Calculated properties

PBE0 gives Rb4H4TeS3 in P1, triclinic (same cell size and shape as K4H4TeS3) a calculated band gap of 2.87 eV.

DFT-PBEsol predicts that wurtzite ZnS in P63mc, hexagonal (applied [0001]–[11-20] shear of +1.5%) has a calculated band gap of 2.15 eV. In experiments on unstrained ZnS (2H, P63mc), the band gap is 3.91 eV (2 K, gap at Gamma).

hybrid DFT (HSE06) gives Ag2HgHfSTe3 in Cm, monoclinic a calculated band gap of 0.91 eV.

HSE03 predicts that stannite Cu2ZnGeSe4 in I-42m has a calculated band gap of 0.69 eV. In the lab, Cu2ZnGeSe4 (tetragonal) shows a band gap of 1.63 eV.

DFT (r2SCAN) predicts that ZrMoSi2 (zirconium molybdenum silicide) in P21/m, monoclinic has a calculated band gap of 0.00 eV.

hybrid DFT (HSE06) predicts that Sr3CaTe4 (strontium calcium telluride) in Cmmm, orthorhombic has a calculated band gap of 2.43 eV.

r2SCAN0+SOC predicts that RbCdSbBr3Cl3 in P1 has a calculated band gap of 4.53 eV.

SCAN0 gives wurtzite GaP (+1.2% equibiaxial strain in (10-10)) a calculated band gap of 2.84 eV. In the lab, GaP (P63mc) shows a band gap of 2.19 eV (nanostructure, film, 10 K, photoluminescence excitation).